r²SCAN+rVV10 predicts that B2C3Th3 (No. 65) has a cell volume per atom of 15.7 Å³ per atom.

In the lab, Sc2O3 (Ia-3) shows a volume of 11.96 Å³/atom (diffraction). r2SCAN meta-GGA gives scandium oxide (Sc2O3) (No. 167) a cell volume per atom of 11.7 Å³ per atom.

r2SCAN meta-GGA gives lithium praseodymium antimonide (LiPrSb) (No. 129) a density ρ of 5.87 g/cm3, an energy relative to competing phases of -35 meV/atom and a total DOS at the Fermi energy of 0.48 per eV per atom.

LDA against the same mixture relaxed again predicts that Cu3Au-type InNi3 (compare: mixture) has a LDA energy relative to the mixture of competing phases of 39 meV/atom.

r2SCAN meta-GGA gives the (110) surface of lithium magnesium arsenide (LiMgAs) (No. 216) an ionization potential (IP) of 4.73 eV.

r2SCAN meta-GGA gives Fe3Al8 intermetallic (No. 15) a density ρ of 4.27 g/cm3, an energy relative to competing phases of 10 meV/atom, a cohesive energy Ec of 4.11 eV/atom and a total DOS at the Fermi energy of 0.25 per eV per atom.

r²SCAN+rVV10 gives rubidium strontium chloride (RbSrCl3) (No. 148) an E_form of -2.63 eV/atom.

G0W0 from r²SCAN gives cesium mercury iodide (Cs2Hg3I8) (No. 8) an offset of the lowest direct bandgap above the fundamental bandgap in one-shot GW before excitonic corrections of 0.00 eV.